DFT results

Compound & Symmetry & System & Method & Remark & Volume [Å³/atom] & expt. \\
\hline
rhombohedral Pt2Cu3Al2 & R3m & - & r²SCAN & - & 13.7 & - \\
cubic LaLuMn2Al6 & Fm-3m & - & LDA & - & 18.1 & - \\
trigonal Fe2Co & P-3m1 & -1.2% biaxial strain in the (0001) plane & MACE-MPA-0 (machine-learned potential) & - & 11.5 & - \\
KAsHf2O6 & Amm2 & at 3 GPa & PET-MAD-S 1.6+D3(BJ) (machine-learned potential) & - & 13.5 & - \\
rhombohedral Cr3Mo3Si2 & R-3 & -1% uniaxial strain along [1-100] & GGA-PBEsol & - & 12.8 & - \\
Ag3AsO4 & P-43n & - & GGA-PBEsol & - & 14.1 & volume = 14.31 Å³/atom (diffraction) \\
triclinic C15H10O2 & P-1 & at 3 GPa & rVV10 & - & 8.1 & C15H10O2 (P-1) at ambient pressure: volume = 9.78 Å³/atom (296 K, diffraction) \\
Ge4SnSTe4 & R-3m & at 0.5 GPa & GGA-PBEsol & - & 25.0 & - \\
cubic lanthanum manganite & Pm-3m & - & LAK & - & 12.2 & LaMnO3 (Pnma): volume = 12.24 Å³/atom (diffraction) \\
Sr3Ni2O5 & Cmmm & - & PET-OMat-S (machine-learned potential) & - & 14.2 & - \\
rhombohedral PtCo2Ni2Si10 & R3m & - & r²SCAN & - & 13.3 & - \\
tetragonal In2GaP3 & P-4m2 & - & r²SCAN & - & 23.8 & - \\
orthorhombic ScCoZn & Imma & -2% biaxial strain in the (100) plane & GGA-PBEsol & - & 14.0 & - \\
rhombohedral Y2VNiO6 & R-3 & - & GGA-PBEsol & doubtful & 10.8 & - \\
orthorhombic BeSiAs2 & Amm2 & - & PET-OMat-S (machine-learned potential) & - & 19.4 & - \\
BaRhBiO6 & P-31c & - & MACE-MPA-0 (machine-learned potential) & - & 17.2 & - \\